compound & space group & system & functional & remark & result & measured \\
\hline
Pb4SnSTe4 & R-3m & - & mBEEF & - & volume 32.2 Å³/atom & - \\
Cs3TaSe2Po2 & Fmm2 & - & DFT (PBEsol) & - & volume 44.7 Å³/atom & - \\
ScAlN2 & R3m & - & AM05 & - & calculated band gap 2.93 eV & - \\
stannite Cu2HgSnS4 & - & (001) plane strained biaxially by -0.75% & r2SCAN meta-GGA & without LO-TO splitting & top optical phonon 346 cm-1 & - \\
hexagonal Ca2AuCuP2 & P-6m2, No. 187 & (10-10) plane strained biaxially by +0.5% & r2SCAN meta-GGA & - & lowest optical phonon at the zone centre (negative if imaginary) 75.22 cm⁻¹ & - \\
tetragonal Na5BrI4 & I4/mmm, No. 139 & - & r2SCAN meta-GGA & without LO-TO splitting & top optical phonon 185 cm-1 & - \\
B19 VPt & Pmma & +1.5% uniaxial strain along [001] & PET-OMAD-S (machine-learned potential) & - & volume 13.9 Å³/atom & unstrained VPt (P4/mmm): volume = 14.08 Å³/atom (diffraction) \\
monoclinic SrAs2O6 & C2/m, No. 12 & constrained to the SrV2O6 lattice & r2SCAN meta-GGA & - & static permittivity 16.5 & - \\
rhombohedral KLa2FeO6 & R-3, No. 148 & - & TPSSh & - & net moment 0.30 μB/atom & - \\
hexagonal ZnTe & P6_422, No. 181 & under uniaxial strain of -2.4% in the [1-100] direction & HSE06 hybrid DFT & - & calculated smallest direct gap 1.514 eV & unstrained ZnTe (zinc blende, F-43m): band gap = 2.25 eV \\
tetragonal Cu4S3O & I-42m, No. 121 & - & DFT-LDA & - & density of states within about 0.2 eV of the Fermi level 0.414 states/eV per atom & - \\
HfZr4Se10 & P-3m1 & +3% uniaxial strain along [11-20] & r²SCAN+rVV10 & - & lowest optical phonon at the zone centre (negative if imaginary) 13.24 cm⁻¹ & - \\